DFT results

## rhombohedral phosphorus triiodide (PI3) (space group R-3)
rev-vdW-DF2 results
average volume per atom: 37 Å^3/atom

## cubic germanium nitride (Ge3N4) (space group I-43d)
LDA results
average volume per atom: 11 Å^3/atom

## orthorhombic barium diselenide (BaSe2) (space group Cmcm)
PBEsol results
average volume per atom: 34 Å^3/atom
measured: BaSe2 (C2/c): volume 33.10 Å³/atom (diffraction)

## rhombohedral hafnium niobium titanium carbide Hf2NbTi2C5 (space group R3m), +1.5% (0001) biaxial strain
PBE results
average volume per atom: 12 Å^3/atom

## trigonal ordered Cd0.75Hg0.25Se (space group P3m1)
r2SCAN results
average volume per atom: 29 Å^3/atom

## tetragonal Ca2RbAsSe (space group I-4m2)
r2SCAN results
average volume per atom: 41 Å^3/atom

## LaYTi2O6 (space group P4/mmm), at 1.5 GPa
PBEsol results
average volume per atom: 12 Å^3/atom

## hexagonal nickel germanide (NiGe) (space group P63/mmc)
PBEsol results
average volume per atom: 14 Å^3/atom
measured: NiGe (Pnma): volume 13.40 Å³/atom (diffraction)

## trigonal indium gallium aluminum nitride In4GaAlN6 (space group P3m1)
PET-MAD-S 1.6 (machine-learned potential) results
average volume per atom: 14 Å^3/atom

## Si2CGe (space group P3m1)
GFN1-xTB (tight binding) results
average volume per atom: 17 Å^3/atom

## trigonal ordered Cd0.5Zn0.5O (space group P3m1), pressurized to 10 GPa
PBEsol results
average volume per atom: 13 Å^3/atom

## GaAlN2 (space group P3m1), +1.5% biaxial strain in the (0001) plane
PET-OMat-S (machine-learned potential) results
average volume per atom: 11 Å^3/atom